Calculated properties

PBEsol+U, of the electrons alone, at long wavelengths run on Mn3TiO8 (No. 2) finished: refractive index (RI) = 2.961, birefringence Δn = 0.572
rev-vdW-DF2 run on Pb4PdS4 (R3m) finished: density ρ = 7.62 g/cc, formation energy with respect to competing phases = 88 meV per atom, DOS(E_F) = 0.11 per eV per atom
Meep, on r²SCAN with the gap of HSE06 run on KBa11Ru4H24O3F (No. 6) finished: extinction ratio of the wire grid at 193 nm = 44.6 dB, WGP transmittance at 193 nm = 27 %
DFT-r2SCAN run on Cs2Cd2Te3 (No. 15) finished: elastic shear modulus = 9 GPa, Young's modulus (Y) = 24 GPa
DFT-r2SCAN run on Cs5Co9ZnAs10 (I-4) finished: V/N = 23 Å^3/atom
r²SCAN+U run on Hf3V4O16 (I-42d) finished: elastic shear modulus = 48 GPa, Young's modulus (Y) = 128 GPa
DFT-PBEsol run on MnP-type nickel monogermanide finished: lowest principal resistivity ρ_min at 300 K (phonon scattering only) = 9.07 μΩ·cm, electrical resistivity anisotropy ratio (max/min) = 1.23, phonon-limited electrical resistivity at 77 K from the Ziman formula = 1.50 μΩ·cm, temperature coefficient of resistivity (TCR) due to electron-phonon scattering at 300 K = 0.366 % per K, electron mean free time in the Drude model at 300 K = 18.9 fs, Drude plasma frequency ω_p from PBEsol = 5.02 eV
Boltzmann equation in PET-MAD, on a structure that the potential relaxed and DFT didn't run on Ba2CaAl2O6 (No. 166), temperature: 600 finished: MLIP-BTE fraction of phonon thermal conductivity arising from intermode tunneling at 600 K = 48.00 %, MLIP-BTE ratio of four-phonon to total scattering for heat-conducting modes at T = 600 K = 13.0 %, cutoff MFP giving half of the total lattice thermal conductivity at 600 K by the BTE with a machine-learned force field = 11.5 nm, lattice thermal conductivity κ_a at 600 K (Boltzmann transport, ML potential) = 1.40 W/m·K, phononic thermal conductivity κ_ph parallel to the crystallographic b axis at 600 K from the BTE with a machine learning potential (MLP) = 1.40 W/m·K, lattice thermal conductivity along the c axis at 600 K (BTE, MLIP) = 1.13 W/m·K
DFT-r2SCAN run on zirconium orthogermanate (ZrGeO4) (No. 141) finished: theoretical minimum direct band gap = 5.12 eV
r²SCAN+rVV10 run on TlMg2SbO6 (No. 148) finished: density ρ = 6.79 g/cc, formation energy with respect to competing phases = 37 meV per atom, E_coh = 4.59 eV atom⁻¹
DFT-PBEsol run on MgCoIn2 (112) surface (No. 136), no spin finished: specific surface energy = 1.2 J/m2
DFT-r2SCAN run on Fe3S (No. 129) finished: V/N = 15 Å^3/atom
r²SCAN+rVV10 run on LiGaGe2Si5As2 (P3m1) finished: V/N = 21 Å^3/atom
PBEsol, with HSE06's band energies run on CsNdSb4O12 (No. 162), carriers: electrons finished: acoustic phonon contribution to electron resistivity (to the nearest 5%) = 0.00 %, conduction-band density-of-states mass from the HSE06 band structure = 0.47 m_e
r²SCAN+rVV10 run on SbTe (No. 225) finished: ω_p,mid/ω_p,max (principal values) = 1, solar absorptivity of a planar surface = 7 %, plasmonic quality factor −ε_1/ε_2 at 350 nm = 3.95, reflectance R at λ = 350 nm = 86 %, reflectance contrast between polarisations at 350 nm = 0 points
G0W0 from r²SCAN, with spin-orbit coupling where it matters, at 300 K run on Hf3Te2Se4 (No. 157), start: r²SCAN, carriers: electrons finished: n-type DOS effective mass m_d* at the G₀W₀ level = 1.85 m_e
r²SCAN+DMFT at 600 K with no U on the anions, paramagnetic run on spinel LiTi2O4 (Fd-3m), double counting: following, bands: r2scan, kelvin: 600, wavelength: 633 finished: first plasmon energy from dynamical mean-field theory, for the best-conducting or mean polarisation = 1.46 eV
G0W0 from r²SCAN run on BaSr2O2(O2) (No. 139) (remark: or more) finished: G0W0 hole effective mass along the heaviest direction = 50 m_e
DFT-r2SCAN run on KZnGaSi3As2Se (P3m1) finished: V/N = 23 Å^3/atom
DFT-r2SCAN run on CaBiF6 (No. 148) finished: ΔE_f = -2.9 eV atom⁻¹
at 0 K, r²SCAN+rVV10 run on Li2Cd3Te4 (No. 215) finished: maximum clamped Pockels coefficient r^S = 4.43 pm/V, maximum clamped electro-optic figure of merit n³r = 72.8 pm/V, maximum clamped n³r/ε (ε along the applied field) = 7.58 pm/V
optB86b-vdW run on Pb(CN)I (No. 156) finished: V/N = 29 Å^3/atom
DFT-HSE06 run on RuPS (P21/c) finished: theoretical minimum direct band gap = 2.35 eV, theoretical band gap in the presence of spin-orbit coupling = 2.13 eV
DFT-r2SCAN run on TiMo2C2 (No. 63) finished: bulk modulus B_0 = 289 GPa
DFT-HSE06 run on lithium gallium oxide (LiGaO2) (No. 8) finished: magnetic moment = 0.0 μB/atom
r²SCAN+rVV10 run on Sn3TeS5 (No. 157) finished: magnetic moment = 0.0 μB/atom
r²SCAN with independent particles and HSE06's gap run on YAu8Sc7S16 (No. 6), gap: HSE06, wavelength: 589, thickness: 500 finished: spread in the absorption edge across light polarizations = 0.31 eV, abs. coeff. (589 nm) = 0.00 per μm, theoretical maximum solar cell efficiency for a film 500 nm thick = 8.5 %, electronic contribution to the relative permittivity at the independent-particle level = 7.66
r²SCAN+U run on BaSrCu4O4 (No. 119) finished: bulk modulus B_0 = 79 GPa
r²SCAN+D3 run on SbICl2 (No. 62) finished: wavenumber of the strongest IR band = 279 cm^-1, IR intensity of the strongest mode = 241 km/mol per formula unit, summed intensity of all IR-active modes per unit volume = 4.31 km/mol per Å³, strength of the most intense infrared absorption line normalised to the summed strength of all lines = 42 %, highest Γ-point phonon frequency without LO–TO splitting = 334 cm^-1
DFT-r2SCAN run on Ca3Ga2Si3O12 garnet finished: V/N = 11 Å^3/atom; vs experiment: volume = 10.85 Å³/atom (diffraction)
DFT-r2SCAN run on Mn2Si (No. 189) finished: ferromagnetic stabilization energy relative to the lowest competing magnetic order = 85 meV per magnetic atom
isotropic Eliashberg theory in r²SCAN run on ZrGe (Cmcm), spin-orbit: if heavy finished: isotropic Eliashberg T_c = 0.0 K